Calculated properties

Q: What does PBEsol give for MnGa12 (Im-3)?
A: The magnetic moment per atom is 0.03 μB per atom.

Task: estimate the OFR2 result for Ti3RuAg4 (P4/mmm).
Answer: magnetic moment per atom 0.09 μB per atom

Q: What does LDA give for CoC2N2S2 (C2/m) (1.5 GPa)?
A: The magnetic moment per atom is 0.12 μB per atom.

Q: What does PBEsol give for TiCo2Ge (Fm-3m) (-1% biaxial strain parallel to (110))?
A: The magnetic moment per atom is 0.49 μB per atom.
Measurements on unstrained TiCo2Ge (L2_1 Heusler, Fm-3m) find a saturation moment per atom of 0.485 μB (5 K, SQUID magnetometry).

Task: estimate the N12 result for Ag2FeInO4 (C2/m).
Answer: magnetic moment per atom 0.00 μB per atom

Task: estimate the r2SCAN result for SrIr2O6 (P-31m) (+5.4% shear strain between [11-20] and [1-100]).
Answer: magnetic moment per atom 0.23 μB per atom

Q: What does TM give for Mn5Pt (Cmmm)?
A: The magnetic moment per atom is 0.75 μB per atom.

Q: What does r2SCAN give for MnAg2 (P4/nmm) (cell parameters taken from TiAg2)?
A: The magnetic moment per atom is 1.33 μB per atom.

Task: estimate the HSE06 result for BaSrCrTaO6 (F-43m) (8 GPa) (remark: not the ground state).
Answer: magnetic moment per atom 0.30 μB per atom

Q: What does MS0 give for SrMn2Sb2 (P-3m1) (remark: not the ground state; doubtful: it relaxed to a cell whose proportions differ from the given one's by over 8%)?
A: The magnetic moment per atom is 1.97 μB per atom.

Q: What does PBEsol+SOC give for HfCo2In (Fm-3m)?
A: The magnetic moment per atom is 0.26 μB per atom.

Task: estimate the r2SCAN result for RhNiCu2 (Pmm2).
Answer: magnetic moment per atom 0.37 μB per atom

Q: What does LDA give for MnRh2Al3 (P4/mmm) (+2% biaxial strain in the (110) plane)?
A: The magnetic moment per atom is 0.38 μB per atom.

Q: What does r²SCAN+rVV10 give for BaNiZnBr6 (P312)?
A: The magnetic moment per atom is 0.22 μB per atom.

Q: What does PBEsol give for Co2CuSn (P4/mmm)?
A: The magnetic moment per atom is 0.31 μB per atom.

Q: What does PBEsol give for MgYFe4 (F-43m)?
A: The magnetic moment per atom is 1.09 μB per atom.

Task: estimate the r2SCAN result for Mn2NiPt9 (P-3m1) (+2.4% biaxial strain parallel to (0001)).
Answer: magnetic moment per atom 0.91 μB per atom

Task: estimate the PBEsol+U result for ilmenite nickel titanium trioxide (R-3) (-1.5% uniaxial deformation along [0001], cell otherwise fixed) (remark: not the ground state).
Answer: magnetic moment per atom 0.40 μB per atom
Experiment gives unstrained NiTiO3 (R-3) a saturation moment per atom of 0.446 μB (in a saturating field, 1.5 K, pulsed-field magnetisation).

Task: estimate the HSE06 result for VCr3S6 (R-3) (remark: not the ground state).
Answer: magnetic moment per atom 1.10 μB per atom
When V0.25Cr0.75S1.5 (alloy, R-3) is measured, the saturation moment per atom is 0.092 μB (5 K, SQUID).

Task: estimate the r²SCAN+rVV10 result for Co3PtMn4 (Im-3m).
Answer: magnetic moment per atom 2.14 μB per atom

Task: estimate the r²SCAN+rVV10 result for Sc2Ta3TiFe6 (I4mm).
Answer: magnetic moment per atom 0.12 μB per atom

Q: What does r2SCAN give for CoV2O6 (cobalt(II) metavanadate) (C2/m)?
A: The magnetic moment per atom is 0.33 μB per atom.
Experiment gives it a saturation moment per atom of 0.5 μB (powder, in a saturating field, 2 K, SQUID-VSM).

Q: What does vdW-DF-cx give for Fe3SnAl2 (P4/mmm) (remark: doubtful: the cell isn't fully relaxed)?
A: The magnetic moment per atom is 0.19 μB per atom.

Task: estimate the rVV10 result for OsHBr6 (C2/m) (8 GPa).
Answer: magnetic moment per atom 0.00 μB per atom

Task: estimate the TM result for SbFeO3 (Pm) (remark: not the ground state).
Answer: magnetic moment per atom 1.00 μB per atom

Q: What does PBEsol give for Zr3V2CN4 (P3m1)?
A: The magnetic moment per atom is 0.06 μB per atom.

Task: estimate the HSEsol result for CaReF6 (R-3).
Answer: magnetic moment per atom 0.38 μB per atom

Q: What does r²SCAN+rVV10 give for BaCoAsO6 (P312)?
A: The magnetic moment per atom is 0.22 μB per atom.

Q: What does r2SCAN give for Ca4Fe (Pm-3m) (cell parameters taken from Ca4Pt)?
A: The magnetic moment per atom is 0.50 μB per atom.

Task: estimate the r2SCAN result for NiPtCuAl (Pmmm) (on the lattice of AgPtCuAl).
Answer: magnetic moment per atom 0.00 μB per atom

Q: What does PBEsol give for Mn2OSe (P3m1) (1 GPa)?
A: The magnetic moment per atom is 0.80 μB per atom.

Task: estimate the LAK result for CuRh2Zn (I-4m2) (cell parameters taken from IrRh2Zn).
Answer: magnetic moment per atom 0.32 μB per atom